Q: What does optB88-vdW give for CaLuSeS (R3m, #160)?
A: The frequency of the lowest Γ-point optical mode (negative values denote imaginary frequencies) is 127.1 cm^-1.

Q: What does BEEF-vdW give for MgBiO3 (R-3, #148) (under biaxial strain of +2% in the (10-10) plane, other dimensions fixed)?
A: The strain energy Es is 7.879 meV/atom and the mean in-plane normal stress in the tension-positive convention is 4.591 GPa.

Q: What does MACE-MPA-0 (machine-learned potential) give for MgNi3S4 (P-43m, #215)?
A: The shear modulus (VRH average) is 15.08 GPa, the isotropic Young's modulus in the Voigt–Reuss–Hill (VRH) scheme is 40.22 GPa, the C11 is 75.92 GPa, the C12 is 22.33 GPa, the C44 is 10.06 GPa and the Hill-averaged Poisson ratio is 0.333.

Task: estimate the GGA-PBEsol result for barium hexafluoronickelate(IV) (R-3, #148).
Answer: shear modulus (VRH average) 12.48 GPa, isotropic Young's modulus in the Voigt–Reuss–Hill (VRH) scheme 32.98 GPa, C11 57.84 GPa, C12 23.01 GPa and C13 12.39 GPa

Task: estimate the PET-OMat-S (machine-learned potential) result for Bi2Ti4O11 (C2/m) (+2% biaxial strain in the (001) plane).
Answer: strain energy Es 7.722 meV/atom and mean in-plane normal stress in the tension-positive convention 4.793 GPa

Task: estimate the r²SCAN result for strontium hexafluoroplumbate (Fm-3m, #225).
Answer: cell volume per atom 22 Å3/atom
When SrPbF6 (P42/mmc) is measured, the volume is 15.20 Å³/atom (diffraction).

Task: estimate the GGA-PBEsol result for ScCuTe2 (P-421m, #113).
Answer: shear modulus (VRH average) 29.88 GPa, isotropic Young's modulus in the Voigt–Reuss–Hill (VRH) scheme 76.13 GPa, C11 80.84 GPa, C12 39.85 GPa and C13 45.99 GPa

Q: What does rev-vdW-DF2 give for Ge5Sn (Imm2, #44)?
A: The cell volume per atom is 26 Å3/atom.

Task: estimate the LDA result for ordered BCl1.5I1.5 (P-6, #174) (1.5 GPa) (remark: without LO-TO splitting).
Answer: highest phonon wavenumber at q = 0 (without LO–TO splitting) 928 cm^-1

Q: What does HSE give for Y2Na2S2TeSe (Amm2, #38)?
A: The enthalpy of formation is -1.8 eV/atom.

Task: estimate the HSE result for La2H2Te2SeS (Pm, #6) (remark: doubtful).
Answer: me* 1.17 m₀

Q: What does SevenNet-l3i5+D3(BJ) (machine-learned potential) give for Sr2CdO3 (I4/mmm, #139)?
A: The cell volume per atom is 16 Å3/atom.

Task: estimate the HSE result for MgAgZn2 (Cmmm, #65).
Answer: theoretical bandgap 0.0 eV

Q: What does rSCAN give for Ta2WTi2C5 (P3m1, #156) (constrained to the Ta2WMo2C5 lattice)?
A: The theoretical bandgap is 0.0 eV.

Task: estimate the HSE result for ordered Li2S0.5Se0.5 (P4/mmm, #123).
Answer: theoretical bandgap 3.9 eV

Task: estimate the HSE result for Rh2Cu3 (R-3m) (+0.5% biaxial strain in the (0001) plane).
Answer: theoretical bandgap 0.0 eV